Rb2Sn2H5Br (P4/mmm), at 4 GPa; PET-OMAD-S (machine-learned potential); volume per atom: 18 Å³/atom
tetragonal HfVO4 (P-4m2); PBE; max. atomic spin moment m_s: 1.047 Bohr magnetons
rhombohedral Sr5Al9 (R-3m); PBE; volume per atom: 25 Å³/atom [expt.: volume = 25.47 Å³/atom (diffraction)]
tetragonal MgSnS2 (P4/mmm); MACE-MPA-0 (machine-learned potential); ΔH_f: -0.8 eV per atom
guanajuatite (Bi2Se3); PET-OMAD-S+D3(BJ) (machine-learned potential); volume per atom: 26 Å³/atom [expt.: volume = 28.11 Å³/atom (diffraction)]
BiSbSe3, two-dimensional structure, ε_biax = +1.5% in plane; PBEsol; electron effective mass m*: 0.11 mₑ
trigonal ordered SnS0.5Se1.5 (P3m1); HSE06@PBE; computed direct band gap: 1.601 eV
monoclinic Pb6Cd2S3Se5 (Pm); PBEsol (remark: doubtful); electron effective mass m*: 0.14 mₑ
tetragonal RuNiCuAl (P4mm), uniaxial [001] strain of +1%; WC; DOS near E_F (about ±0.2 eV): 0.985 states/eV per atom; ⟨v_F⟩: 2.610 10⁵ m/s; strain energy: 0.376 meV per atom; uniaxial stress (+ tensile, − compressive): 0.992 GPa
orthorhombic ordered Mg0.25Zn0.75O (Amm2); WC; electron effective mass m*: 0.22 mₑ
monoclinic Pb2ZrSnSe6 (Cm), strained +0.75% in shear between [100] and [010]; r²SCAN; computed direct band gap: 1.202 eV
orthorhombic AlGa2P3 (Imm2), 8 GPa; PET-OMat-S (machine-learned potential); volume per atom: 19 Å³/atom